Simulation summary

At the DFT (PBE) level, Li6Ni2Tl3 [R-3m] shows a cell length a of 4.481 Å and a cell parameter along the c axis of 30.95 Å.
At the DFT (PBEsol) level, LaPrZn6Si4 [P6/mmm] (ε_biax = +1.2% in the (0001) plane) (remark: doubtful) shows a density of states within about 0.4 eV of the Fermi energy of 0.921 states/eV per atom and an E_strained − E_unstrained of 1.993 meV atom⁻¹.
At the PET-OMat-S (machine-learned potential) level, HfZn2Ga [P4/mmm] shows a G_VRH of 55.38 GPa, a Hill Young's modulus E_H of 140.8 GPa, an elastic tensor component C11 of 161.7 GPa, an elastic tensor component C12 of 85.47 GPa, an elastic tensor component C13 of 68.84 GPa and an elastic tensor component C33 of 154.0 GPa.
At the DFT-LDA level, HgZn2S2Se [P3m1] shows a formation energy per atom of -0.61 eV per atom.
At the DFT (PBE) level, B1 hafnium mononitride shows a density of states within about 0.4 eV of the Fermi energy of 0.291 states/eV per atom.
According to DFT (PBE), Li3ScAs2Mo2O14 [P-1] has a computed band gap of 2.90 eV.
At the PET-MAD-S 1.6 (machine-learned potential) level, NbMoCu3Al3 [Pm] ([100]–[010] shear strain: +4.5%) shows an E_strained − E_unstrained of 10.60 meV atom⁻¹ and a τ of 5.380 GPa.
At the DFT (PBEsol) level, CrFeB4 [P-6m2] shows a computed band gap of 0.00 eV.
At the r2SCAN+rVV10 level, ordered Hf0.5Zr0.5Mn2 [P63mc] (non-spin-polarized) (remark: doubtful: it includes the strain energy of another functional's geometry) shows an energy difference ΔE with respect to the ferromagnetically initialised state of 109.8 meV per Mn atom.
According to DFT (PBEsol), InGa2P3 [P3m1] has a formation energy per atom of -0.30 eV per atom.
According to vdW-DF-cx, moncheite (platinum ditelluride) has a B_0 of 66 GPa.
According to PET-OMAD-S (machine-learned potential), PdCd3 [Pm-3m] (uniaxial ε_[001] = +3%, ε_⊥ = 0) has an E_strained − E_unstrained of 7.157 meV atom⁻¹ and a σ (uniaxial, tension positive) of 3.678 GPa.
At the DFT-LDA level, a 2D sheet of ZrSnS4 (keeping the ZrSnSe4 lattice) shows an ionization energy of 6.79 eV.
According to DFT (PBEsol), Sc3Co2Si3 [Cmcm] has a computed band gap of 0.00 eV.
At the DFT (PBE) level, MnCuAl4 [I422] shows a cell length a of 5.933 Å, a cell parameter along the c axis of 5.253 Å, a density of 4.066 g/cm3 and an average nearest-neighbor distance of 2.507 Å.
According to r2SCAN meta-GGA, ordered RuGe0.75Si0.25 [R3] (ε_biax = -1.5% in the (0001) plane) has a cell length a of 6.746 Å, a cell parameter along the c axis of 8.353 Å, a density of 9.840 g/cm3, an average nearest-neighbor distance of 2.426 Å, a min. Ge–1NN distance of 2.426 Å and a distance from Ge to its farthest first-shell neighbor of 2.989 Å.
At the PBE+D3(BJ) level, VAsCl [P3m1] (+3% (0001) biaxial strain, out-of-plane dimension fixed) shows an average nearest-neighbor distance of 2.444 Å, a min. V–1NN distance of 2.414 Å and a distance from V to its farthest first-shell neighbor of 2.515 Å.
According to DFT (PBEsol), Si2GeSn [P3m1] has a cell length a of 4.044 Å, a cell parameter along the c axis of 6.745 Å, a density of 4.302 g/cm3 and an average nearest-neighbor distance of 2.450 Å.
As measured, unstrained SrBiO2Cl (Cmcm) has a band gap of 3.5 eV (powder). At the PBE+D3(BJ) level, SrBiO2Cl [Cmcm] (keeping the SrBiO2Br lattice) shows a computed band gap of 3.39 eV.
According to PBE+D3(BJ), GeSSe [P3m1] (remark: without LO-TO splitting) has a highest phonon wavenumber at q = 0 (without LO–TO splitting) of 351 1/cm.
According to DFT (PBEsol), ordered Sn0.4Si0.6 [Imm2] has a formation energy per atom of 0.14 eV per atom.
According to RPBE, a 2D sheet of CaCdCl4 (uniaxial strain ε_yy = +1.5%, y in-plane and ⊥ shortest lattice vector) has an ionization energy of 8.00 eV.
At the DFT (PBEsol) level, Cu5In4Sn [Cm] shows a formation energy per atom of 0.07 eV per atom.
At the MACE-MPA-0 (machine-learned potential) level, Ti2AgCu [P4mm] shows an elastic tensor component C44 of 76.66 GPa, a ν_H of 0.341, a polycrystalline longitudinal sound velocity of 4.799 km/s, a speed of sound (shear waves, polycrystal) of 2.358 km/s and a Debye temperature derived from elastic moduli of 313.2 K.